DFT results

Q: What does DFT (PBE) give for NbWRu2O8 (P2/m)?
A: The volume is 11.3 Å3/atom.

Q: What does DFT (PBEsol) give for SiMoN2 (R-3m)?
A: The calculated band gap Eg is 0.00 eV.

Q: What does SCAN give for TaFeS₂Te₂ (P-6m2)?
A: The calculated band gap Eg is 0.00 eV.

Q: What does DFT (PBEsol) give for ReMoS₄ (P-6m2)?
A: The magnetic moment is 0.00 μ_B/atom.

Q: What does DFT (PBE) give for PdNiAs (P-62m) (+3.6% uniaxial strain along [11-20])?
A: The calculated band gap Eg is 0.00 eV.

Q: What does GFN1-xTB (tight binding) give for ordered Ge₀.₃Si₀.₇ (R3m)?
A: The direction-averaged hole mass mh (harmonic mean) is 0.207 m_0, the Voigt–Reuss–Hill shear modulus is 43.04 GPa, the Young's modulus E in the Hill approximation is 109.7 GPa, the stiffness matrix element C11 is 145.5 GPa and the stiffness matrix element C12 is 53.34 GPa.

Task: estimate the rev-vdW-DF2 result for AsI₃ (R-3) (+2% [1-100] uniaxial strain).
Answer: volume 37.2 Å3/atom
When unstrained AsI3 (R-3) is measured, the volume is 40.19 Å³/atom (diffraction).

Task: estimate the DFT (PBE) result for NbCrN₂ (P4/mmm) (remark: doubtful: it includes the strain energy of another functional's geometry).
Answer: formation energy -0.70 eV atom⁻¹

Q: What does DFT (PBEsol) give for PbCaF₄ (R-3m)?
A: The formation energy is -3.14 eV atom⁻¹.

Task: estimate the GFN1-xTB (tight binding) result for MoRu11 (R32) (-0.5% uniaxial strain along [1-100]).
Answer: volume 14.5 Å3/atom

Task: estimate the DFT (PBEsol) result for Fe3Co3Ni2 (Pmmm).
Answer: largest Fe–ligand distance in the first coordination shell 2.516 angstrom

Task: estimate the DFT (PBEsol) result for ordered SnS₀.₅Se₀.₅Te (P3m1) (remark: doubtful: it includes the strain energy of another functional's geometry).
Answer: formation energy -0.07 eV atom⁻¹

Task: estimate the DFT (PBEsol) result for alpha-CsPbI3 (Pm-3m).
Answer: formation energy -1.17 eV atom⁻¹
Measurements on CsPbI3 (Pnma) find a formation enthalpy of -538.9 kJ/mol, or -1.117 eV/atom (solution calorimetry in DMSO).

Q: What does vdW-DF-C09 give for In₂BSb₃ (P-3m1) (remark: doubtful: it includes the strain energy of another functional's geometry)?
A: The formation energy is 0.35 eV atom⁻¹.

Q: What does MACE-MPA-0 (machine-learned potential) give for ordered Sn₀.₇₅Si₀.₂₅O₂ (R-3)?
A: The lowest Γ-point phonon frequency excluding acoustic modes (imaginary reported as negative) is 88.57 cm-1.

Q: What does r2SCAN+rVV10 give for ZrTe₂ (Pa-3)?
A: The ΔE relative to Cmce is 280.7 meV per atom.

Task: estimate the PW91+SOC result for L10 PdPt (P4/mmm).
Answer: calculated band gap Eg 0.00 eV

Task: estimate the DFT (PBE) result for zinc-blende SiGe (F-43m).
Answer: ΔE relative to Cm 8.36 meV per atom

Q: What does r2SCAN meta-GGA give for PtGeSb₂TeSe₄ (Cm)?
A: The formation energy is -0.13 eV atom⁻¹.

Task: estimate the PBE0@PBE result for a two-dimensional (2D) nanosheet of Sb₂STe₂.
Answer: conduction band minimum below the vacuum level 3.87 eV

Q: What does SevenNet-0 (machine-learned potential) give for Ni₄PtMn₅ (P4/mmm)?
A: The stiffness matrix element C44 is 56.75 GPa, the Voigt-Reuss-Hill Poisson ratio ν_VRH is 0.417, the speed of sound (longitudinal, polycrystalline) is 4.685 km/s, the polycrystalline shear wave velocity is 1.766 km/s and the Debye temperature from elastic wave velocities is 253.5 K.

Q: What does GW (G0W0 from PBE) give for ordered In₀.₅Ga₀.₅AlO₃ (R3)?
A: The calculated band gap Eg is 5.20 eV.

Q: What does GW (G0W0 from PBE) give for Be₂KBO₃F₂ (R32) (pressure: 10 GPa)?
A: The calculated smallest valence-to-conduction band gap at the same k-point is 11.37 eV.
Experimentally, Be2KBO3F2 (R32) at ambient pressure has an optical gap of 8.43 eV (UV absorption edge).

Task: estimate the DFT (PBEsol) result for SnZnY (Imma) (in the YZnPb lattice).
Answer: D(E) averaged from about 0.2 eV below to about 0.2 eV above EF 0.700 states/eV per atom